Calculated properties

Task: estimate the DFT (PBEsol) result for IrCoNi2Si2 in P4mm.
Answer: computed band-gap energy 0.0 eV

Task: estimate the DFT (PBEsol) result for CsAgAsCl6 in C2.
Answer: G_Hill 3.45 GPa, Hill Young's modulus EH 9.46 GPa, Poisson's ratio (Voigt–Reuss–Hill average) 0.372, longitudinal sound speed in the polycrystalline material 2.377 km/s, isotropic aggregate VS 1.073 km/s and elastic-constant Debye temperature TD 112.8 K

Q: What does AM05 give for NbVPd2 in P4/mmm?
A: The D(E) averaged from about 0.2 eV below to about 0.2 eV above EF is 0.861 states/eV per atom.

Task: estimate the optB88-vdW result for ScSb2Se2S2Br in C2/m (remark: doubtful: it includes the strain energy of another functional's geometry).
Answer: E_form -1.0 eV atom⁻¹

Q: What does LAK give for scandium niobate in I4_1/amd?
A: The computed band-gap energy is 4.2 eV.
Experimentally, ScNbO4 (monoclinic wolframite-type, P2/c) has a band gap of 4.8 eV (powder, UV-vis diffuse reflectance).

Q: What does vdW-DF-cx give for PbLaKSeTe2 in Cmcm (remark: doubtful: it includes the strain energy of another functional's geometry)?
A: The E_form is -1.0 eV atom⁻¹.

Q: What does optB86b-vdW give for orthorhombic VIr?
A: The D(E) averaged from about 0.2 eV below to about 0.2 eV above EF is 0.659 states/eV per atom and the ⟨vF⟩ is 2.860 10⁵ m/s.

Q: What does DFT (PBEsol) give for ZrRuSi2 in R-3m?
A: The bulk modulus K is 177 GPa.

Task: estimate the r2SCAN0 result for HfTiSi2S8 in I-4m2.
Answer: computed band-gap energy 2.7 eV

Task: estimate the DFT (PBEsol) result for RuIr5 in Cmmm (+1% biaxial strain in the (001) plane).
Answer: D(E) averaged from about 0.2 eV below to about 0.2 eV above EF 0.876 states/eV per atom, E_strain 5.839 meV atom⁻¹ and avg. in-plane stress (+ = tension) 6.553 GPa

Q: What does DFT (PBEsol) give for NaSbSSe in R3m?
A: The V/N is 24 A^3/atom.

Task: estimate the r2SCAN+SOC result for Mg2PtAg in Cmmm (remark: doubtful).
Answer: D(E) averaged from about 0.2 eV below to about 0.2 eV above EF 0.290 states/eV per atom and ⟨vF⟩ 9.435 10⁵ m/s